PdHfSi (space group Pnma, #62), niobium-on-hafnium substitution, 1/8 substitution | DFT-r2SCAN | unit cell dimension a 6.536 Å | length of lattice vector b 3.868 Å | unit cell dimension c 7.543 Å | ⟨d⟩ from the doped site to its 15 NNs 3.015 Å | atomic volume change ΔΩ/Ω0 -0.802 %
wolframite-type ScNbO4 (space group P2/c) | DFT-HSE06 | unit cell dimension a 4.807 Å | length of lattice vector b 5.678 Å | unit cell dimension c 5.082 Å
Ni3Pt3Ge2Si4 (space group Pmm2, #25), aluminum-on-silicon substitution (site 3 of 4), 1/16 substitution | DFT-PBEsol | unit cell dimension a 3.276 Å | length of lattice vector b 3.344 Å | unit cell dimension c 14.74 Å | ⟨d⟩ from the doped site to its 6 NNs 2.508 Å | atomic volume change ΔΩ/Ω0 0.172 %
Ni2YCaAs2 (space group P63/mmc, #194) | DFT-r2SCAN | unit cell dimension a 4.008 Å | unit cell dimension c 16.17 Å
AgRb5As2 (space group R-3m, #166) | DFT-HSE06 | unit cell dimension a 6.011 Å | unit cell dimension c 28.39 Å | theoretical density 3.842 g/cm³ | avg. NN distance rNN 3.209 Å | shortest interatomic distance 2.536 Å
Ru2B3 (space group P63/mmc), Hf substituting for Ru, 1 in 16 | DFT-r2SCAN | unit cell dimension a 2.908 Å | unit cell dimension c 12.98 Å | ⟨d⟩ from the doped site to its 7 NNs 2.304 Å | atomic volume change ΔΩ/Ω0 1.604 %
MnV15 (space group Cmmm, #65), tungsten-on-vanadium substitution (site 1 of 7), 1/30 substitution | DFT-r2SCAN | unit cell dimension a 5.942 Å | length of lattice vector b 8.399 Å | unit cell dimension c 8.406 Å | ⟨d⟩ from the doped site to its 8 NNs 2.615 Å | atomic volume change ΔΩ/Ω0 0.638 %
Zn3Hg3SeTe5 (space group Pm, #6), antimony-on-mercury substitution (site 2 of 3), 1/6 substitution | DFT-r2SCAN | unit cell dimension a 6.315 Å | length of lattice vector b 4.416 Å | unit cell dimension c 13.61 Å | ⟨d⟩ from the doped site to its 4 NNs 2.990 Å | atomic volume change ΔΩ/Ω0 2.810 %
Sn2Ge3Te5 (space group R3m), Bi substituting for Ge (site 3 of 3), 8.33% Bi | r2SCAN+rVV10 | unit cell dimension a 4.309 Å | unit cell dimension c 54.94 Å | ⟨d⟩ from the doped site to its 3 NNs 3.049 Å | atomic volume change ΔΩ/Ω0 1.299 %
neptunium diboride (NpB2) (space group P6/mmm, #191) | DFT-PBEsol | unit cell dimension a 3.021 Å | unit cell dimension c 3.958 Å [experiment: a = 3.165, c = 3.975 Å (diffraction)]
BiMg2AsO6 (space group Cmcm, #63) | DFT-r2SCAN | unit cell dimension a 7.894 Å | length of lattice vector b 12.28 Å | unit cell dimension c 5.399 Å
SrMgPt2Zn (space group I-4m2) | DFT-r2SCAN | unit cell dimension a 4.189 Å | unit cell dimension c 11.66 Å
thortveitite-type Sc2Ge2O7 (space group C2/m), Ru substituting for Ge, 1 in 6 | DFT-HSE06 | unit cell dimension a 6.526 Å | length of lattice vector b 8.754 Å | unit cell dimension c 4.958 Å | ⟨d⟩ from the doped site to its 4 NNs 1.864 Å | atomic volume change ΔΩ/Ω0 0.948 %
Pt5S3Se5Te2 (space group P3m1, #156), arsenic-on-sulfur substitution (site 3 of 3), 1/9 substitution | r2SCAN+D3(BJ) | unit cell dimension a 3.740 Å | unit cell dimension c 26.09 Å | ⟨d⟩ from the doped site to its 3 NNs 2.498 Å | atomic volume change ΔΩ/Ω0 -0.341 %
Fe2Ir (space group C2/m) | DFT-r2SCAN | unit cell dimension a 9.363 Å | length of lattice vector b 2.888 Å | unit cell dimension c 6.034 Å | theoretical density 13.07 g/cm³ | avg. NN distance rNN 2.520 Å | conventional-cell β 108.8 deg
Cu7Zn (space group Fm-3m), Ga substituting for Zn, 1 in 4 | DFT-r2SCAN | unit cell dimension a 7.208 Å | ⟨d⟩ from the doped site to its 12 NNs 2.554 Å | atomic volume change ΔΩ/Ω0 0.327 %
Pd3Ba8P (space group R-3m, #166) | DFT-r2SCAN | unit cell dimension a 9.312 Å | unit cell dimension c 22.97 Å
Ti8SiC3 (space group R-3m, #166), zirconium-on-titanium substitution (3-fold site), 1/16 substitution | DFT-r2SCAN | unit cell dimension a 6.205 Å | unit cell dimension c 16.22 Å | ⟨d⟩ from the doped site to its 3 NNs 2.314 Å | atomic volume change ΔΩ/Ω0 1.413 %
palladium silicide (Pd2Si) (space group P31m, #157), tungsten-on-silicon substitution (site 2 of 2), 1/9 substitution | DFT-r2SCAN | unit cell dimension a 6.644 Å | unit cell dimension c 3.374 Å | ⟨d⟩ from the doped site to its 9 NNs 2.658 Å | atomic volume change ΔΩ/Ω0 1.518 %
BaV2O6 (space group C2/m), N substituting for O (site 2 of 3), 1 in 36 | DFT-PBEsol | unit cell dimension a 11.77 Å | length of lattice vector b 3.743 Å | unit cell dimension c 7.441 Å | ⟨d⟩ from the doped site to its 3 NNs 1.970 Å | atomic volume change ΔΩ/Ω0 0.281 %
Au4MgBa2Ge3 (space group P-4m2, #115) | DFT-r2SCAN | unit cell dimension a 4.611 Å | unit cell dimension c 10.87 Å
Sn2InSbSe5 (space group P21), Al substituting for Sn (2-fold site), 1 in 8 | r2SCAN+rVV10 | unit cell dimension a 4.103 Å | length of lattice vector b 13.18 Å | unit cell dimension c 9.351 Å | ⟨d⟩ from the doped site to its 2 NNs 2.400 Å | atomic volume change ΔΩ/Ω0 0.892 %
Sn2Ru (space group I4/mcm, #140) | DFT-r2SCAN | unit cell dimension a 6.379 Å | unit cell dimension c 5.772 Å [experiment: a = 6.389, c = 5.693 Å (diffraction)]
WTa6Ti (space group Pm-3, #200), hafnium-on-titanium substitution, 1/4 substitution | DFT-r2SCAN | unit cell dimension a 5.246 Å | ⟨d⟩ from the doped site to its 12 NNs 2.983 Å | atomic volume change ΔΩ/Ω0 0.801 %